First-principles data

| crystal | space group | case | experiment | theory | remark | result |
|---|---|---|---|---|---|---|
| TiSnSe4 | P3m1 | Ga substituting for Ti, 1 in 4 | - | GGA-PBE | doubtful: it includes the strain energy of another functional's geometry | energy of substitution 2.63 eV |
| monoclinic HfO2 | P21/c | (010) surface, 10.3 Å film | bulk HfO2 (monoclinic, P21/c): smallest direct gap = 5.61 eV (powder, 300 K, diffuse reflectance) | HSE06@PBE | - | calculated direct gap Eg,dir 3.280 eV |
| CoNiGeSi(110) surface | Pmm2, No. 25 | film thickness 6.7 Å | - | GGA-PBEsol | - | electron work function 4.80 eV |
| Al2PCl | Pmn2_1, No. 31 | two-dimensional structure, 2L | - | HSE06@PBE | - | calculated bandgap energy 1.25 eV |
| rhombohedral aluminum carbide(11-20) surface | R-3m, No. 166 | film thickness 8.3 Å | - | PBE+D3(BJ) | - | E_vac − E_VBM 4.77 eV |
| HP3-silicon disulfide(110) surface | - | film thickness 9.5 Å | - | PET-OMat-S (machine-learned potential) | - | surface formation energy 0.55 J m⁻² |
| Sb2Y3Al3N8 | Pm, No. 6 | - | - | PET-OMat-S+D3(BJ) (machine-learned potential) | - | G_VRH 41.85 GPa; VRH Young's modulus 112.1 GPa; largest normal-mode wavenumber at the simulation cell's Brillouin-zone center 747.6 cm^-1; Poisson's ratio (Hill) 0.339; isotropic aggregate VP 5.751 km/s; isotropic aggregate VS 2.836 km/s |
| Fe3O4 | I41/amd | Mn substituting for Fe (4-fold site), 1 in 12 | - | GGA-PBE | not the ground state | spin polarisation near the Fermi level -27.78 %; highest spin moment of any atom 3.821 Bohr magnetons |
| rock salt magnesium sulfide(001) surface | Fm-3m, No. 225 | film thickness 12.9 Å | - | r2SCAN meta-GGA | - | surface formation energy 0.50 J m⁻² |
| NaCl-type silver chloride(001) surface | - | film thickness 10.9 Å | bulk AgCl (Fm-3m): smallest direct gap = 5.15 eV | HSE06@PBE | - | calculated direct gap Eg,dir 3.805 eV |
| wurtzite GaP | P63mc | (11-20) surface, 11.5 Å film | GaP (F-43m): ionisation energy = 6.01 eV | optB88-vdW | - | E_vac − E_VBM 5.46 eV |
| Sc3In2N5 | Immm | (010) surface, 9.1 Å film | - | rev-vdW-DF2 | - | E_vac − E_VBM 4.26 eV |